crystal & symmetry & case & experimental value & functional & remark & result \\
\hline
monoclinic Ca$_3$Ga$_2$Sb$_4$ (calcium gallium antimonide) & #15 & - & - & r²SCAN+SOC & - & mean atomic volume 29.8 Å3/atom \\
Cu4SnSiS6 & Cm & - & - & DFT-LDA & - & mean atomic volume 17.8 Å3/atom \\
tetragonal SrPtZnAl$_2$ intermetallic & #107 & - & - & r2SCAN meta-GGA & - & ΔE$_f$ -0.69 eV atom⁻¹ \\
ScInPbBr6 & P312 & - & - & r²SCANh & - & computed bandgap 3.43 eV \\
orthorhombic TiIn intermetallic & #62 & - & - & HSE06 hybrid DFT & - & computed bandgap 0.00 eV \\
tetragonal ScPt$_2$Ga intermetallic & #119 & - & - & MACE-MPA-0 (machine-learned potential) & - & wavenumber of the lowest-lying optical phonon at the Brillouin zone centre (negative if imaginary) 81.01 1/cm \\
tetragonal zinc cyanamide & #122 & -0.5% strain applied along the [110] axis & - & r2SCAN meta-GGA & - & wavenumber of the lowest-lying optical phonon at the Brillouin zone centre (negative if imaginary) 57.14 1/cm; ε$_∞$ (isotropic average) 3.474; isotropically averaged refractive index n(λ → ∞) 1.864 \\
tetragonal Cs$_4$FH$_3$ & #139 & - & - & DFT (PBEsol) & without LO-TO splitting & maximum zone-center phonon frequency (no LO-TO splitting) 592 1/cm \\
monoclinic calcium peroxide & #15 & -1.5% isotropic strain within the (001) plane & unstrained CaO2 (I4/mmm): density = 3.23 g/cm³ & r2SCAN meta-GGA & - & unit-cell edge length a 6.995 angstrom; b-axis lattice constant 3.514 angstrom; c 6.745 angstrom; density 3.276 g/cm^3; mean nearest-neighbour (NN) spacing 1.794 angstrom; shortest Ca–X distance (X in the first shell) 2.384 angstrom \\
RbMoSO6 & P312 & - & - & DFT (PBEsol) & doubtful: differences from other cells or methods may come from unequal k-meshes, smearings or other settings & highest spin magnetic moment among all atomic sites 0.113 Bohr magnetons \\
orthorhombic CsCoS$_2$ (cesium cobalt sulfide) & #71 & -1.2% strain applied along the [001] axis & - & r2SCAN meta-GGA & - & d$_{max}$ from Cs to its first coordination shell 4.363 angstrom; mean transverse normal strain 0.237 % \\
monoclinic Ge$_6$Si$_3$Sn & #8 & - & - & DFT (PBEsol) & - & mean atomic volume 22.9 Å3/atom \\
tetragonal Pb$_2$AlNbO$_6$ (lead aluminum niobium oxide) & #123 & - & - & MACE-MPA-0 (machine-learned potential) & - & wavenumber of the lowest-lying optical phonon at the Brillouin zone centre (negative if imaginary) -99.82 1/cm \\
BaSr3O4 & Pm-3m & -1% biaxial strain in the (001) plane & - & HSE06 hybrid DFT & - & wavenumber of the lowest-lying optical phonon at the Brillouin zone centre (negative if imaginary) 76.34 1/cm \\
rhombohedral PtNi$_2$Si$_4$ (platinum nickel silicide) & #166 & 6 GPa & - & MACE-MPA-0 (machine-learned potential) & - & mean atomic volume 13.5 Å3/atom \\
monoclinic Br$_2$Cl$_4$Cs$_2$Hf & #12 & +3% isotropic strain within the (100) plane & - & vdW-DF3-opt1 & - & mean atomic volume 31.9 Å3/atom \\
triclinic As$_2$B$_4$InPSb$_2$ & #1 & - & - & r2SCAN meta-GGA & - & ΔE$_f$ 0.16 eV atom⁻¹ \\
tetragonal MnZnSn intermetallic & #129 & - & - & DFT (PBEsol) & not the ground state & mean atomic volume 16.4 Å3/atom \\
rhombohedral ZnCrF$_6$ (zinc chromium fluoride) & #148 & - & - & r2SCAN meta-GGA & - & computed bandgap 0.66 eV \\
MgZnSe2 & P3m1 & at 4.5 GPa & - & DFT (PBEsol) & - & mean atomic volume 22.6 Å3/atom \\
trigonal Nb$_2$PtS$_4$Se$_2$ & #156 & - & - & r²SCAN+D3(BJ) & without LO-TO splitting & maximum zone-center phonon frequency (no LO-TO splitting) 387 1/cm \\
trigonal HfSSe$_5$Zr$_2$ & #156 & - & - & DD-PBE0 & - & computed lowest direct band-gap energy E$_{dir}$ 1.608 eV \\
trigonal CaCu$_2$Te$_2$ (calcium copper telluride) & #164 & - & - & DFT (PBEsol) & without LO-TO splitting & maximum zone-center phonon frequency (no LO-TO splitting) 193 1/cm \\
hexagonal V$_4$InGaC$_2$ (vanadium indium gallium carbide) & #187 & - & - & r2SCAN meta-GGA & - & mean atomic volume 12.5 Å3/atom \\
cubic pyrochlore calcium pyrotantalate & - & - & volume = 12.67 Å³/atom (diffraction) & r²SCAN+SOC & - & mean atomic volume 12.9 Å3/atom \\
orthorhombic AgSn$_4$ intermetallic & #68 & - & - & HSE06 hybrid DFT & - & mean density of states in a window of roughly ±0.2 eV centred on E$_F$ 0.423 states/eV per atom \\
orthorhombic HfLiNO & #59 & - & - & r2SCAN meta-GGA & - & electron effective mass 0.60 mₑ \\
cubic MgY$_2$Ag intermetallic & #225 & - & - & DFT (PBEsol) & - & ΔE$_f$ -0.17 eV atom⁻¹ \\
In3Al2N2P3 & R3m & +2.4% uniaxial strain along [1-100], other dimensions held & - & DFT (PBEsol) & without LO-TO splitting & maximum zone-center phonon frequency (no LO-TO splitting) 673 1/cm \\
InGa3Sb4 & I-42m & - & - & r2SCAN meta-GGA & doubtful: the gap is so narrow that the bands may be inverted & hole effective mass (harmonic mean over directions) 0.039 mₑ \\
rhombohedral Cd$_2$Be$_5$Te$_7$ (cadmium beryllium telluride) & #160 & - & - & r2SCAN meta-GGA & - & density 5.314 g/cm^3; mean nearest-neighbour (NN) spacing 2.493 angstrom; unit-cell edge length a 4.156 angstrom; c 72.89 angstrom; mean bond length between the Be site and its 4 nearest neighbours 2.499 angstrom \\
hexagonal Y$_5$Mg intermetallic & #187 & - & - & PET-OMAD-S (machine-learned potential) & - & ΔE$_f$ 0.02 eV atom⁻¹ \\